DFT results

Formula  Symmetry  Method  Result  measured
C15 CaAl2  #227  rVV10  elastic constant C33 115 GPa; elastic constant C44 41.4 GPa; elastic constant C66 41.4 GPa  -
portlandite (Ca(OH)2)  -  HSEsol  highest phonon at Γ with LO-TO splitting 3858 cm⁻¹  -
CaMgSi  Pnma  hybrid DFT (HSE06)  Debye temperature 510 K  -
corundum-type V2O3  R-3c  r2SCAN0  calculated least direct gap 3.49 eV  V2O3 (C2/c): band gap = 0.6 eV (at an unstated temperature)
hexagonal YInO3  #185  r2SCAN+D4  lattice constant a 6.274 Å; lattice constant c 12.248 Å  a = 6.273, c = 12.256 Å (powder X-ray diffraction)
Na2SrGeS4  R3c  PBE0  calculated least direct gap 4.53 eV  band gap = 3.8 eV (powder, optical absorption edge)
hexagonal Na2O2  #189  hybrid DFT (HSE06)  calculated band gap 3.99 eV  -
fluorite-type LuH2  Fm-3m  vdW-DF2  formation energy -0.65 eV per atom  formation enthalpy = -49.5 kcal/mol (from dissociation pressures)